Simulation summary

With PBE, we obtain for intermetallic In3Sn2 [No. 69] ((001) plane strained biaxially by +1.6%) a calculated E_gap of 0.00 eV. Calculations on intermetallic Fe3CoPdNi [No. 99] with PBE yield a density of states within about 0.2 eV of the Fermi energy of 0.973 states/eV per atom, a spin polarization near EF of -67.05 % and a max. atomic spin moment ms of 2.811 Bohr magnetons. Calculations on Si3GeO8 [No. 148] with PBEsol yield a bulk modulus B of 309 GPa. Calculations on intermetallic IrCo2 [No. 140] with r2SCAN yield a density of states within about 0.2 eV of the Fermi energy of 0.928 states/eV per atom, a spin polarization near EF of -35.60 % and a max. atomic spin moment ms of 2.068 Bohr magnetons. With PBEsol, we obtain for Hf2ZrTiO8 [Pm] (-0.8% uniaxial strain along [010]) an average volume per atom of 11.0 Å³ per atom. With PBEsol, we obtain for HfZrSnO6 (hafnium zirconium tin oxide) [No. 156] (under 5 GPa pressure) a directional harmonic mean hole mass ⟨1/mh*⟩⁻¹ of 0.973 m₀. Calculations on a sheet of hafnium silicon telluride (ε_biax = +2% in plane) with r2SCAN yield an average in-plane stress σ2D (+ tensile, − compressive) of 4.021 N/m. Calculations on RuCoNiSi6 (ruthenium cobalt nickel silicide) [No. 107] with PBE yield an average volume per atom of 13.7 Å³ per atom. With LDA, we obtain for Fe2Co4PbSi [R-3m] (remark: doubtful: it includes the strain energy of another functional's geometry) an E_form of -0.01 eV/atom. Calculations on PbSi4C3Ge2 [No. 156] with PBE yield a density of states within about 0.2 eV of the Fermi energy of 0.170 states/eV per atom. Calculations on Si2GeSn [No. 115] ((110) plane strained biaxially by +0.5%) with LDA yield a strain energy per atom of 0.454 meV per atom and an avg. in-plane stress (+ = tension) of 0.636 GPa. With LDA, we obtain for SnGeBi4Se8 [No. 12] a lowest q = 0 optical phonon frequency ν_opt (minus sign if imaginary) of 35.63 cm^-1. With PBEsol, we obtain for BaSrHf2O6 [P4/mmm] (-1% uniaxial strain along [110]) a directional harmonic mean hole mass ⟨1/mh*⟩⁻¹ of 1.184 m₀, a strain energy per atom of 1.152 meV per atom and a uniaxial normal stress (compression negative) of -2.625 GPa. Calculations on delafossite ScAgO2 [No. 166] with SevenNet-l3i5 (machine-learned potential) yield a bulk modulus B of 124 GPa. With PBEsol, we obtain for ScIn3N4 (scandium indium nitride) [No. 221] ((001) plane strained biaxially by -3%) a ρ of 7.790 g/cc, an average nearest-neighbour interatomic distance of 2.237 Å, a shortest N–neighbor distance in the first coordination shell of 2.237 Å, a distance from N to its farthest first-shell neighbor of 2.371 Å and a strain perpendicular to the (001) plane of 2.789 %. Calculations on 2H-elemental silver ((0001) plane strained biaxially by -1.2%) with r2SCAN yield a lowest q = 0 optical phonon frequency ν_opt (minus sign if imaginary) of 64.22 cm^-1. Calculations on CuSnO2 (copper tin oxide) [No. 99] with MACE-MPA-0 (machine-learned potential) (remark: doubtful: it includes the strain energy of another functional's geometry) yield an E_form of -0.95 eV/atom. Experiment gives NbN (Fm-3m) a shear modulus of 165 GPa (Voigt average of elastic constants measured by neutron scattering), a Young's modulus of 400 GPa (sound velocity), a C11 of 608 GPa (295 K, neutron scattering) and a C12 of 134 GPa (295 K, neutron scattering). With AM05, we obtain for rocksalt niobium mononitride a density of states within about 0.2 eV of the Fermi energy of 0.464 states/eV per atom, a Fermi velocity averaged over the Fermi surface of 8.405 10⁵ m/s, a GH of 137.1 GPa, a Hill-averaged Young's modulus of 362.0 GPa, a stiffness matrix element C11 of 721.7 GPa and a stiffness matrix element C12 of 141.9 GPa. With PBEsol, we obtain for CrMo2N3 (chromium molybdenum nitride) [No. 164] a ρ of 8.615 g/cc, an average nearest-neighbour interatomic distance of 2.089 Å, a lattice constant a of 2.791 Å, a c of 16.34 Å and an average nearest-neighbor distance at the 6-coordinate Cr site of 2.027 Å. Calculations on Ga2AlN3 (gallium aluminum nitride) [No. 156] (+3% uniaxial deformation along [11-20]) with r2SCAN+D3(BJ) yield an electron effective mass of 0.21 m₀. When unstrained AuSn4 (Aea2) is measured, the volume is 24.84 Å³/atom (diffraction). With PBE, we obtain for eta-AuSn4 [No. 68] ((010) plane strained biaxially by +1.6%) an average volume per atom of 26.5 Å³ per atom. Calculations on ZrSnS3Se [No. 156] ((0001) plane strained biaxially by +1.5%) with GW (G0W0 from PBE) yield a calculated lowest direct bandgap of 1.945 eV. Calculations on zinc silicon nitride [No. 166] ([0001], [11-20] shear strain component = +5.4%) with LDA yield a directional harmonic mean hole mass ⟨1/mh*⟩⁻¹ of 0.645 m₀, a strain energy per atom of 6.945 meV per atom and a tangential stress of 4.819 GPa. With PBEsol, we obtain for RbNbSe3 (rubidium niobium selenide) [No. 38] (remark: doubtful) a GH of 12.39 GPa, a Hill-averaged Young's modulus of 33.04 GPa, a ν (Hill average) of 0.334, a vL (polycrystal) of 3.123 km s⁻¹, a polycrystalline shear wave velocity of 1.561 km s⁻¹ and a θD^el of 173.5 K.